Crystal & System & Theory & Computed lowest direct band-gap energy E$_{dir}$ [eV] & experiment \\
\hline
zinc-blende boron phosphide & uniaxially strained by -0.5% along [110] & GW (G0W0 from PBE) & 4.248 & BP (F-43m): smallest direct gap = 4.25 eV (film, photo- and electroreflectance) \\